{"compound": "Ba2S3", "space_group": "Cmc21, no. 36", "method": "r2SCAN", "relative permittivity εr (electronic contribution, averaged over directions)": 5.163, "directionally averaged long-wavelength refractive index": 2.272}
{"compound": "NaCaAs", "space_group": "F-43m, no. 216", "method": "HLE16", "relative permittivity εr (electronic contribution, averaged over directions)": 5.248, "directionally averaged long-wavelength refractive index": 2.291, "Δn (ne − no)": 0.000}
{"compound": "GeO2", "space_group": "C2/c, no. 15", "method": "r2SCAN+D3(BJ)-ATM", "relative permittivity εr (electronic contribution, averaged over directions)": 2.969, "directionally averaged long-wavelength refractive index": 1.723, "experiment": "GeO2 (P42/mnm): electronic permittivity 4.1 (in the basal plane); GeO2 (amorphous): refractive index 1.6 (glass)"}
{"compound": "Na2AlGaSe4", "space_group": "I-42m, no. 121", "method": "r2SCAN", "relative permittivity εr (electronic contribution, averaged over directions)": 5.375, "directionally averaged long-wavelength refractive index": 2.318, "Δn (ne − no)": 0.262}